Calculated properties

* Hg1 Mg1 Se2 in No. 33, (100)-oriented surface, slab thickness = 7.4 Å: HSE06 hybrid DFT γ_surf 0.3 J/m2
* Ba1 In8 Ir2 Rh4 Sr1 in No. 10: HSE06 hybrid DFT mean atomic volume 22 Å^3/atom
* ScNi2Al in Fm-3m: r2SCAN meta-GGA unit-cell parameter a 6.007 Å; vs measured: a = 5.99 Å (MnCu2Al type)
* Ba1 La2 Zn3 in No. 123: optB88-vdW calculated band-gap energy 0.0 eV
* Ga2 Sc1 Zn2 in No. 139, Al(Ga) center, substitution level 1/10: HSE06 hybrid DFT substitution energy E_sub 0.3 eV
* Ag1 Cd2 Cu3 Ge2 S4 Se4 in No. 5: DFT (PBEsol) mean atomic volume 22 Å^3/atom
* Ti3Cu3O in Fd-3m, Cl substituting for O, 1 in 4: MACE-MPA-0 (machine-learned potential) substitution energy E_sub 4.8 eV
* Ca1 Mg1 Sb2 in No. 59, (100)-oriented surface, slab thickness = 4.4 Å: HISS calculated band-gap energy 1.1 eV
* In4AlSb5 in I-4m2: r2SCAN+rVV10 electron band mass 0.03 m_0
* alpha-silicon nitride, In(Si) center (site 2 of 2), substitution level 1/12: TASK calculated maximum bandgap in the neighbourhood of the Fermi energy 5.376 eV, calculated E_gap (HOMO-LUMO) 0.000 eV; vs measured: undoped Si3N4 (P31c): optical gap = 5.6 eV (powder, diffuse reflectance edge)
* wolframite-type magnesium molybdate in No. 13, Si(Mg) center, 25% Si substitution: MGGAC net spin magnetic moment per cell 2.001 μB, maximum local spin moment 0.803 μB
* Hf1 Sc1 Te4 in No. 10, two-dimensional (2D) nanosheet, N = 2 layers: vdW-DF-cx average DOS within approximately ±0.2 eV of the Fermi level 0.413 states/eV per atom
* As1 Cs4 Mg1 P1 in No. 160: DFT (PBEsol) Hill-averaged shear modulus G_H 5.26 GPa, Hill Young's modulus E_H 13.83 GPa, maximum zone-centre vibrational frequency of the computational cell 438.8 cm⁻¹, Cs4MgAs2–Cs4MgP2 mixing energy (R-3m endmembers as reference) 0.688 meV per atom, Poisson's ratio (Hill) 0.316, polycrystalline longitudinal sound velocity 2.377 km/s
* Cu2 Ga4 Ni1 Sr1 in No. 166, Zn(Ni) center, substitution level 1/4: DFT (PBEsol) average DOS within approximately ±0.4 eV of the Fermi level 0.340 states/eV per atom
* Cs3Cl2Br in P-3m1, (10-10) surface, 8.6 Å film: HSE06@PBE calculated band-gap energy 4.6 eV
* Ge3 In1 in No. 139: r2SCAN meta-GGA average DOS within approximately ±0.4 eV of the Fermi level 0.472 states/eV per atom